{"compound": "Na3In2GaO6", "space_group": "P-31m", "system": "[0001] axis strained uniaxially by +2%", "method": "r2SCAN", "calculated minimum vertical band gap [eV]": 2.801}
{"compound": "BaNbNO2", "space_group": "P4mm", "method": "PBEsol", "remark": "doubtful", "static εr": 50}
{"compound": "LaYSc2Sb2", "space_group": "Imma", "method": "r2SCAN", "average DOS within approximately ±0.4 eV of the Fermi level [states/eV per atom]": 0.891, "frequency of the highest optical mode at Γ in the computed cell [cm^-1]": 244.1, "formation energy referenced to the P4/nmm phases of YScSb and LaScSb [meV atom⁻¹]": 18.23}
{"compound": "In2Al3GaAs4Sb2", "space_group": "Cm", "method": "MACE-MPA-0 (machine-learned potential)", "vL (polycrystal) [km/s]": 4.282, "transverse wave speed cT in a polycrystalline solid [km/s]": 2.267, "elastic Debye temperature θD [K]": 250.3}
{"compound": "Mg2Au3Sb", "space_group": "P-3m1", "method": "HSE06", "calculated bandgap [eV]": 0.0}
{"compound": "TiZr4", "space_group": "R-3m", "method": "PET-OMat-S (machine-learned potential)", "remark": "without LO-TO splitting", "highest-frequency Γ mode without LO–TO splitting [cm^-1]": 164}
{"compound": "NaO3", "space_group": "P21", "system": "at 5 GPa", "method": "optB88-vdW", "remark": "doubtful: the cell's symmetry or starting geometry may have kept it from a lower structure", "average DOS within approximately ±0.2 eV of the Fermi level [states/eV per atom]": 0.970}
{"compound": "RbMgAs", "space_group": "P4/nmm", "method": "BLYP", "remark": "doubtful", "directionally averaged hole effective mass (harmonic mean) [m0]": 0.657}
{"compound": "wolframite-type GaTaO4", "space_group": "P2/c", "system": "-2.4% isotropic strain within the (001) plane", "method": "HSE06", "lattice constant a [Å]": 4.486, "unit cell dimension b [Å]": 5.438, "c [Å]": 5.061, "theoretical density [g/cm³]": 8.465, "⟨dNN⟩ [Å]": 1.907, "shortest Ta–X distance (X in the first shell) [Å]": 1.886, "experiment": "GaTaO4 (P2/c): a = 4.593, b = 5.569, c = 4.965 Å (298 K, synchrotron powder XRD, on the paper's own axes)"}
{"compound": "MgIn2HfO6", "space_group": "R3", "method": "AK13", "directionally averaged hole effective mass (harmonic mean) [m0]": 2.809}
{"compound": "LaTiPt2Zn", "space_group": "I-4m2", "method": "PBEsol", "bulk elastic modulus [GPa]": 129}
{"compound": "Al3NPAs", "space_group": "P3m1", "method": "WC", "calculated bandgap [eV]": 0.0}
{"compound": "ordered Rb0.5K0.5IO3", "space_group": "Pm", "method": "HSE06", "calculated minimum vertical band gap [eV]": 3.966}
{"compound": "TiWS2Te2", "space_group": "P3m1", "method": "r2SCAN", "calculated bandgap [eV]": 0.0}
{"compound": "Al2Si2TeS", "space_group": "P2/m", "method": "rVV10", "volume per atom [A^3/atom]": 25}
{"compound": "LaPd2Au", "space_group": "R-3m", "method": "SCAN", "average DOS within approximately ±0.2 eV of the Fermi level [states/eV per atom]": 0.385, "average vF [10⁵ m/s]": 6.855}